Q: What does r²SCAN give for 2-MnP4 in P-1, triclinic?
A: The cell volume per atom is 14 Å^3/atom.
Experiment gives it a volume of 14.61 Å³/atom (diffraction).

Task: estimate the r2SCAN+U result for MnAlCl5 in C2/c.
Answer: cell volume per atom 27 Å^3/atom

Q: What does r²SCAN give for Fe3MnY4O12 in P2_1/c, monoclinic?
A: The cell volume per atom is 11 Å^3/atom.

Task: estimate the r2SCAN+rVV10 result for AuRb3Te in P6_3/m, hexagonal.
Answer: cell volume per atom 41 Å^3/atom

Task: estimate the r2SCAN+U result for maricite NaMnPO4 in Pnma.
Answer: cell volume per atom 11 Å^3/atom
Measurements on NaMnPO4 (Pnma) find a volume of 11.46 Å³/atom (diffraction).

Q: What does r2SCAN+rVV10 give for GaOHF2 in C2/c, monoclinic?
A: The cell volume per atom is 9 Å^3/atom.

Task: estimate the r²SCAN result for FePrO3 in I4/mmm, tetragonal.
Answer: cell volume per atom 12 Å^3/atom
Measurements on FePrO3 (Pnma) find a volume of 11.90 Å³/atom (diffraction).

Task: estimate the r²SCAN result for Be4Co5Si in P4/m, tetragonal.
Answer: cell volume per atom 9 Å^3/atom

Task: estimate the r2SCAN+U result for MoLiO2 in I4_1/amd, tetragonal.
Answer: cell volume per atom 10 Å^3/atom

Task: estimate the PBE result for Ni2BaS2 in I4/mmm, tetragonal.
Answer: cell volume per atom 18 Å^3/atom

Q: What does r²SCAN give for InMnPd2 in Fm-3m, cubic?
A: The cell volume per atom is 16 Å^3/atom.

Q: What does r2SCAN+rVV10 give for 4H-Ge?
A: The cell volume per atom is 23 Å^3/atom.
In the lab, Ge (Fd-3m) shows a volume of 22.63 Å³/atom (diffraction).

Q: What does r²SCAN give for stannite-type FeCu2GeSe4?
A: The cell volume per atom is 22 Å^3/atom.

Task: estimate the r²SCAN result for FeSrN2 in I-42d, tetragonal.
Answer: cell volume per atom 14 Å^3/atom

Task: estimate the r2SCAN+rVV10 result for InHgRbF6 in Pmmm, orthorhombic.
Answer: cell volume per atom 19 Å^3/atom

Task: estimate the PBE result for Ag6K4Se5 in Amm2, orthorhombic.
Answer: cell volume per atom 42 Å^3/atom